Q: What does PBE give for B6CeCo2 in Immm?
A: The net magnetization is 0.00 Bohr magnetons per atom.

Task: estimate the HSE06 result for Na3S3SeV in Cc.
Answer: calculated min. direct gap 1.84 eV

Task: estimate the PBEsol result for LuRh7 in Fm-3m (wavelength: 633, thickness: 10).
Answer: chroma C* 4, fraction of incident solar radiation absorbed by a flat surface 20 %, T_vis (10 nm film) 16 % and spectral width of the hyperbolic region 0.00 eV

Q: What does HSE06 give for Bi2Co2NbSc in I-42d?
A: The calculated min. direct gap is 1.36 eV.

Task: estimate the r2SCAN result for BiO4P in I4_1/amd.
Answer: formation energy per atom -2.06 eV/atom
When BiO4P (monoclinic, P21/c) is measured, the formation enthalpy is -2.026 eV/atom.

Task: estimate the r²SCAN, intrinsic part, bands filled at 300 K result for Bi2CaPd2 in P4/nmm.
Answer: spin-Hall conductivity (SHC) at the r²SCAN level 287 ħ/e S/cm and σSH (r2SCAN, spin ∥ spin current) 301 ħ/e S/cm

Q: What does an optimally tuned hybrid (PBE-based) give for NaSnN in P63mc?
A: The optimally tuned αSR is 13.3 % and the position variance ⟨r²⟩ − ⟨r⟩² of the tuning Wannier function is 3.24 Å².

Task: estimate the HSE06 result for ordered ScBr1.5Cl1.5 in P31m.
Answer: calculated min. direct gap 4.59 eV

Q: What does PBE, for the best-conducting or the mean polarisation give for CInZr2 MAX phase (wavelength: 633, thickness: 10)?
A: The lowest plasmon energy for the most conductive or the average polarisation is 14.90 eV.

Task: estimate the r²SCAN+rVV10 result for AuBaSb in P-6m2.
Answer: formation energy per atom -1.04 eV/atom

Task: estimate the r2SCAN result for F6HfNa2 in P2_1/c.
Answer: calculated density 4.73 g/cm3, energy above the convex hull of competing phases 2 meV per atom and energy of cohesion 5.19 eV/atom

Task: estimate the r2SCAN result for rhombohedral perovskite HgO3Ti in R3c.
Answer: calculated density 8.54 g/cm3, energy above the convex hull of competing phases 70 meV per atom and energy of cohesion 4.82 eV/atom

Q: What does isotropic Eliashberg theory in PBEsol give for GaIr2Li in Fm-3m?
A: The superconducting Tc within the isotropic approximation to Eliashberg theory is 1.6 K.

Q: What does r2SCAN give for O5V2 in I4/m (spin-restricted)?
A: The average volume per atom is 12.2 Å^3/atom.
Measurements on O5V2 (Pmmn) find a volume of 12.80 Å³/atom (292 K, diffraction).

Task: estimate the r2SCAN result for PbBiO2Cl in P4/mmm.
Answer: high-frequency dielectric constant 5.34, frequency of the lowest Γ-point optical mode 24 1/cm, top of the phonon spectrum at Γ with the LO–TO correction applied 506 1/cm and mean infrared-active phonon frequency 99 1/cm

Task: estimate the phonons alone in PBEsol, at 300 K result for Ba3Hg4Te in R-3m.
Answer: electron λ_mfp(300 K) 2.5 nm